Computed values

Task: estimate the PET-OMAD-S (machine-learned potential) result for Hg2 S1 Se1 (P3m1).
Answer: elastic constant C44 11.59 GPa, Poisson's ratio (Hill average) 0.384, longitudinal speed of sound in a polycrystal 3.012 km/s, transverse speed of sound in a polycrystal 1.308 km/s and elastic Debye temperature 146.6 K

Q: What does HSE06@PBE give for cubic perovskite AgTaO3 (biaxially strained by -1% in the (001) plane)?
A: The calculated band gap is 3.38 eV.

Q: What does PBEsol give for Ti2HfCN2 (I4mm)?
A: The volume is 10.3 Å³ per atom.

Q: What does SCAN give for Br2 O1 Sr2 (Cmmm) (remark: doubtful: it includes the strain energy of another functional's geometry)?
A: The energy of formation is -2.58 eV per atom.

Task: estimate the PBEsol result for Al1 Ga1 O3 (R3c) (under uniaxial strain of +3% in the [0001] direction).
Answer: calculated smallest direct gap 3.738 eV
Experimentally, Al1 Ga1 O3 (alloy, R-3c) has a band gap of 6.45 eV (film, XPS energy-loss onset).

Task: estimate the GFN1-xTB (tight binding) result for As2 B3 P1 (Imm2) (ε_biax = +2.4% in the (100) plane, all other strains zero).
Answer: energy relative to the unstrained cell 17.56 meV/atom and mean in-plane stress, positive in tension 8.731 GPa

Task: estimate the Stillinger-Weber (force field) result for Se4 Te1 Zn5 (I-4m2) (under +1.5% shear between [110] and [001]).
Answer: energy relative to the unstrained cell 0.540 meV/atom and shear stress 0.464 GPa

Task: estimate the PBE result for C1 K2 S1 V1 (P-6m2).
Answer: net moment 0.32 μB per atom

Q: What does rev-vdW-DF2 give for orthorhombic GeS (under uniaxial strain of -1% in the [001] direction)?
A: The mean electron mass is 0.26 electron masses.

Q: What does PBE give for a 2D form of Cd1 O2 Sn1?
A: The mean distance to the nearest neighbour is 2.220 Å, the height between the outermost atoms is 1.737 Å, the lattice constant a is 4.141 Å and the mean distance from the Cd site to its 4 nearest neighbours is 2.191 Å.

Task: estimate the TASK result for Ca1 Co2 Se4 (Fd-3m).
Answer: calculated band gap 1.17 eV

Q: What does r²SCAN+D3(BJ) give for bcc Rb (+3% axial strain along [001] at fixed cross-section)?
A: The density of states within about 0.2 eV of the Fermi level is 0.828 states/eV per atom, the mean Fermi velocity is 8.173 10⁵ m/s, the energy relative to the unstrained cell is 0.511 meV/atom and the uniaxial stress, positive in tension is 0.061 GPa.

Q: What does WC give for O4 Si1 Ti1 (Cmmm) (under uniaxial strain of -2.25% in the [100] direction)?
A: The calculated smallest direct gap is 1.024 eV.

Q: What does PBEsol give for WMo2CrN4 (P3m1)?
A: The density of states within about 0.2 eV of the Fermi level is 0.500 states/eV per atom.

Task: estimate the r2SCAN result for O5 Sn1 W1 (Cc).
Answer: lattice constant a 13.04 Å, lattice constant b 4.850 Å, lattice constant c 5.526 Å, density 7.538 g/cm³, β of the conventional cell 105.3 ° and shortest distance from Sn to its first shell of neighbours 1.940 Å

Q: What does PBE+rVV10L give for Ge3Si (Cm) (+1.5% biaxial strain in the (001) plane) (remark: doubtful: the gap is so narrow that the bands may be crossed or inverted)?
A: The calculated smallest direct gap is 0.312 eV.

Q: What does PBEsol give for Ba1 Cl4 Sr1 (P4/mmm) (remark: doubtful)?
A: The mean electron mass is 0.51 electron masses.

Q: What does PBE give for Co (Fm-3m) (collinear AFM, moments changing sign from one (111) plane to the next) (remark: doubtful: it includes the strain energy of another functional's geometry)?
A: The energy relative to the ferromagnetic start is 181.8 meV per Co atom.

Task: estimate the PBE+rVV10L result for C4 Hf1 Mo2 Ti1 (C2/m) (under uniaxial strain of -3% in the [010] direction).
Answer: density of states within about 0.2 eV of the Fermi level 0.273 states/eV per atom

Q: What does HSE06 give for a 2D form of Hf1 S2?
A: The ionization potential is 7.01 eV.

Task: estimate the SCAN result for Al4 S1 Se1 Te2 (P3m1).
Answer: hole mass (harmonic mean over directions) 0.348 m_e

Task: estimate the PBE result for La1 O6 Sr1 Ta1 Zn1 (F-43m).
Answer: volume 13.2 Å³ per atom

Q: What does PBE give for Al1 C1 Hf1 Nb1 (P-3m1)?
A: The volume is 15.7 Å³ per atom.

Task: estimate the LDA result for B2 Nb1 O8 Ta1 (I-4m2).
Answer: hole mass (harmonic mean over directions) 1.803 m_e, shear modulus (Hill average) 167.6 GPa, Young's modulus (Hill average) 424.3 GPa, elastic constant C11 607.3 GPa and elastic constant C12 47.13 GPa